Simulation summary

[DFT (r2SCAN)] tetragonal CaSn₃Se₂S₂ (P4/mmm, #123), +1% biaxial strain in the (001) plane: calculated band gap = 0.0 eV
[DFT (PBE)] tetragonal Na₃Cl₂Br (I4/mmm, #139): calculated band gap = 4.6 eV
[DFT (PBEsol)] hexagonal CuCoNi₂ (P6̄m2, #187): calculated band gap = 0.0 eV
[B3LYP] rhombohedral PbSb₂O₆ (R3̄m, #166), at 1.5 GPa: calculated band gap = 3.8 eV; vs experimental value: PbSb2O6 (P-31m): optical gap = 3.54 eV (taking the edge as indirect, at an unstated temperature, by diffuse reflectance, on a powder)
[PBE+D3(BJ)] W2Se3Te (Imm2), -3.6% biaxial strain in the (010) plane, other dimensions held: calculated band gap = 0.3 eV
[GW (G₀W₀@PBE)] rhombohedral CaSnO₂ (R3m, #160): calculated band gap = 2.6 eV
[DFT (PBE)] Nb₄C₃Si MAX phase: calculated band gap = 0.0 eV
[DFT (PBE)] rhombohedral Y₃In₂N₅ (R3̄m, #166): calculated band gap = 0.9 eV
[PW91] Ti2SnO6 (C222), on the lattice of SnGe2O6: calculated band gap = 3.8 eV
[hybrid DFT (HSE06)] monoclinic Ge₂BiSb₃Te₄Se₄ (Cm, #8) (remark: doubtful: the step to a band edge, which was taken from another method's bands, may not hold here): calculated band gap = 0.0 eV
[DFT (LDA)] tetragonal MoCrB₂ (I4₁md, #109): calculated band gap = 0.0 eV
[HSE06@PBE] YLuSi2O7 (C2), +2% uniaxial strain along [001]: calculated band gap = 6.8 eV